strontiofluorite (SrF2) (with r2SCAN cell and atomic positions) was studied in QSGW with the vertex, where its calculated lowest direct bandgap equals 12.37 eV. scheelite SrWO4 in I41/a (with r2SCAN cell and atomic positions) was studied in G0W0@r2SCAN, where its calculated lowest direct bandgap equals 7.08 eV. CsCuZrS3 in Cmcm (with r2SCAN cell and atomic positions) was studied in LAK, where its calculated lowest direct bandgap equals 0.96 eV. In experiments on CsCuZrS3 (Cmcm), the band gap is 1.42 eV (diffuse reflectance). Within QSGW, InSb2Se4Br in C2/m (after r2SCAN+rVV10 structural relaxation) is found to have a calculated lowest direct bandgap of 2.01 eV. In experiments on it, the band gap is 1.35 eV (UV-vis diffuse reflectance). CsHoZnTe3 in Cmcm was studied in HSE06, corrected for spin-orbit coupling (remark: 4f levels left out), where its calculated lowest direct bandgap equals 1.91 eV. When it is measured, the band gap is 2.12 eV (approximate value). Within QSGW, Tl2SnS3 in C2/m (after r2SCAN+rVV10 structural relaxation) is found to have a calculated lowest direct bandgap of 2.26 eV. In the lab, it shows a band gap of 1.44 eV (monoclinic). RbSc(SeO3)2 in P63mc was studied in revPBE+D3, where its calculated lowest direct bandgap equals 4.21 eV. In experiments on it, the optical gap is 4.9 eV (298 K, UV-vis diffuse reflectance). Within evGW0, CdP4 in P21/c (with r2SCAN cell and atomic positions) is found to have a calculated lowest direct bandgap of 1.27 eV. When it is measured, the optical gap is 1.0 eV (monoclinic, polycrystal, 300 K, optical absorption edge). Ag2MoI4O14 in C2/c was studied in vdW-DF2, where its calculated lowest direct bandgap equals 1.72 eV. Within r2SCAN0, LuFeO3 orthoferrite is found to have a calculated lowest direct bandgap of 5.21 eV. When it is measured, the optical gap is 2.06 eV (orthorhombic perovskite, powder, direct-transition Tauc fit, UV-vis absorbance). sillenite Bi12GeO20 was studied in B3LYP, where its calculated lowest direct bandgap equals 4.41 eV. Within vdW-DF-cx, K2Au2SnS4 in P-1 is found to have a calculated lowest direct bandgap of 1.85 eV.